Calculated properties

- Li₃Mg₃As₂P (P3m1, #156): r²SCAN enthalpy of formation -0.9 eV atom⁻¹
- Sr₂FeRuO₆ (C2/m, #12): PBE+U enthalpy of formation -2.2 eV atom⁻¹
- SrZn2 (Imma): r²SCAN V/N 23 Å³/atom; vs experimental value: volume 24.28 Å³/atom (diffraction)
- MgV₅O₆ (R3̄m, #166): r2SCAN+U enthalpy of formation -2.3 eV atom⁻¹
- Y₃Np₂Au₂In₄ (Pbam, #55): GGA-PBEsol enthalpy of formation -0.4 eV atom⁻¹
- LiTlF₄ (I4₁/a, #88): r2SCAN+U magnetic moment 0.0 μB per atom
- Ca₂BN₂Br (R3̄m, #166): HSE enthalpy of formation -1.5 eV atom⁻¹
- Pa₃ZrS₄ (Pm3̄m, #221): r²SCAN V/N 20 Å³/atom
- CaNpF₆ (Pmn2₁, #31): r²SCAN V/N 13 Å³/atom
- BaLaAgS₃ (Cmcm, #63): r2SCAN+rVV10 theoretical Eg^dir 2.43 eV
- potassium hexachloroplumbate (P2₁/c, #14): r2SCAN+rVV10 magnetic moment 0.0 μB per atom
- BaCaCl₄ (C2/c, #15), compare: mixture: PBE against the same mixture energy above the competing phase assemblage with the Perdew-Burke-Ernzerhof functional -10 meV/atom
- Cr₃TiV₂O₁₂ (Cm, #8): r2SCAN+U V/N 10 Å³/atom
- Lu₃AlO₆ (R3̄, #148): GGA-PBEsol ρ 8.77 g cm⁻³
- NdTaO4 (P21/c): r2SCAN+rVV10 ρ 8.22 g cm⁻³, signed distance to the hull of all other phases (positive above) 17 meV/atom
- MnTi2Br8 (C2/m): r2SCAN+U+rVV10 magnetic moment 0.0 μB per atom
- Co8P (I4/mmm): r²SCAN V/N 11 Å³/atom
- NaLiAu4 (F-43m): r²SCAN ρ 11.52 g cm⁻³, signed distance to the hull of all other phases (positive above) 46 meV/atom, E_coh 3.08 eV atom⁻¹, density of states at the Fermi energy 0.26 per eV per atom
- NaBeSb (P4/nmm, #129): HSE enthalpy of formation -0.2 eV atom⁻¹
- Yb₆Ni₃Al₇O₂₄ (I4̄3d, #220), double counting: following, kelvin: 1200: PBEsol+DMFT at 1200 K with no 4f levels on trivalent Yb, paramagnetic Eg (DMFT, paramagnetic) 3.5 eV, maximum persistent local moment μ_loc (one Cartesian component, paramagnetic DMFT) 2.7 μB, largest unscreened (instantaneous) local moment along one axis within DMFT 2.73 μB
- KSrAs (P4/nmm): r2SCAN+rVV10 ρ 2.98 g cm⁻³, signed distance to the hull of all other phases (positive above) 60 meV/atom, E_coh 2.93 eV atom⁻¹
- MoP₆ (Cmmm, #65): r²SCAN V/N 18 Å³/atom
- Mn3Fe2O2F8 (P21): a test of r2SCAN+U's magnetic order (no splitting calculated) average altermagnetic splitting ⟨ΔE⟩ from HSE06 0.000 eV
- BaSrNiWO₆ (F4̄3m, #216): r2SCAN+U magnetic moment 0.0 μB per atom
- La₂Co₂O₅ (I4̄2m, #121): a study of an altermagnet's splitting in HSE06 (with r2SCAN's k-mesh correction) average altermagnetic splitting ⟨ΔE⟩ from HSE06 0.066 eV
- InF (P4/nmm): r²SCAN theoretical bandgap 0.0 eV
- strontium carbonate (Ama2, #40): GGA-PBE V/N 15 Å³/atom; vs experimental value: SrCO3 (Pnma): volume 12.95 Å³/atom (diffraction)
- LuYMgHg (F4̄3m, #216): r²SCAN V/N 25 Å³/atom
- vacancy-ordered double perovskite rubidium hexaiodopalladate: HSE06 with spin-orbit coupling HSE06 direct–fundamental gap difference including SOC 0.18 eV, SOC-induced band gap narrowing (HSE06) 0.07 eV
- Ba2MnUO6 (Fm-3m): r2SCAN+U ρ 7.22 g cm⁻³, signed distance to the hull of all other phases (positive above) -33 meV/atom
- ScPdBe (P6₃/mmc, #194), spin-unpolarized: r²SCAN enthalpy of formation -0.5 eV atom⁻¹
- Bi₂NbO₅Cl (P4mm, #99): r2SCAN+rVV10 enthalpy of formation -1.9 eV atom⁻¹